## PdFe in R-3m, -1% isotropic strain within the (10-10) plane
DFT (PBE) results
net moment: 1.6 μB per atom
observed: unstrained PdFe (alloy, Fm-3m): saturation moment per atom = 1.685 μB (magnetic induction)